Computed values

compound, symmetry, system, theory, remark, result, expt.
roquesite (CuInS₂), -, external pressure of 1.5 GPa, DFT (r2SCAN), -, average volume per atom 20.8 A^3/atom, CuInS2 (I-42d) at ambient pressure: volume = 21.04 Å³/atom (diffraction)
Cd5ZnSSe5, P3m1, -3% biaxial strain in the (0001) plane, evGW@r²SCAN, -, calculated band gap 1.63 eV, -
Sc2InAl2N5, P-1, on the lattice of Sc2InGa2N5, hybrid DFT (HSE06), -, calculated band gap 3.00 eV, -
C14H10N2, P21/c, -, HSE06+D3(BJ), -, average volume per atom 9.1 A^3/atom, "volume = 9.51 Å³/atom (296 K, diffraction)"
Zn₂Sn₂BiAsSb₂, P1, -, OFR2, doubtful: so small a gap may close between the k-points, calculated band gap 0.02 eV, -
Y₃NbO₇, Pnma, -, hybrid DFT (HSE06), -, bulk modulus B_0 138 GPa, -
Ti3Ru4Ir2Al3, P-3m1, -, DFT-PBEsol, -, formation energy -0.89 eV/atom, -
La₂YIn₃S₆, C2/m, (010) in-plane biaxial strain of +1.5%, hybrid DFT (HSE06), -, average volume per atom 28.5 A^3/atom, -
ordered TaNiGe₀.₅Si₀.₅, Pmc2₁, -, r²SCAN+rVV10, -, calculated band gap 0.00 eV, -
Y₃Ni₃Sn, Cmcm, -, DFT-PBEsol, -, bulk modulus B_0 94 GPa, -
MnAu₂Sn, Fm-3m, -, PET-OMat-S (machine-learned potential), -, lowest q = 0 optical phonon frequency ν_opt (minus sign if imaginary) 74.00 cm⁻¹, -
LaScPtCoZn₄, Amm2, -, r²SCAN+rVV10, -, electronic density of states near the Fermi level (within about 0.2 eV) 0.551 states/eV per atom, -
IrCu₁₁, P-62m, in the IrCo₁₁ lattice, DFT (r2SCAN), -, calculated band gap 0.00 eV, -
C11H6ClO3P, P-1, at 1.5 GPa, r²SCAN+D3(BJ), -, calculated band gap 2.54 eV, -
U₂PN₂, P-3m1, -, DFT-PBEsol, -, magnetization M 0.26 Bohr magnetons per atom, -
SrGeS₃, Pm-3m, -, DFT (LDA), -, VRH Poisson's ratio 0.299; polycrystalline longitudinal elastic wave velocity v_l 5.431 km s⁻¹; isotropic aggregate V_S 2.906 km s⁻¹; Debye temperature from elastic wave velocities 350.9 K, -
ordered CdMo₀.₅W₀.₅O₄, I-4, -, AM05, doubtful: it includes the strain energy of another functional's geometry, formation energy -1.76 eV/atom, -
Pb₅Si₁₀C, P3m1, -, DFT-PBEsol, -, formation energy 0.42 eV/atom, -
SnGeSc4Se8, R3m, -, DFT-PBEsol, -, average electron effective mass 0.81 m_e, -
CB4Cl6O, R3m, -, rev-vdW-DF2, -, average volume per atom 21.0 A^3/atom, "volume = 22.69 Å³/atom (292 K, diffraction)"
AgTlGeF₆, F-43m, -, r²SCAN+rVV10, -, average volume per atom 16.6 A^3/atom, -
Y₅Ti₃N₈, R-3m, "C2/m configuration, 50% heteroatomic pairs", DFT (r2SCAN), -, average volume per atom 12.4 A^3/atom, -
CoCu₅, P2/m, -, SevenNet-l3i5 (machine-learned potential), -, lowest q = 0 optical phonon frequency ν_opt (minus sign if imaginary) 92.91 cm⁻¹, -
PdSe2, Pa-3, -, DFT-PBEsol, -, average volume per atom 19.4 A^3/atom, PdSe2 (Pbca): volume = 21.20 Å³/atom (diffraction)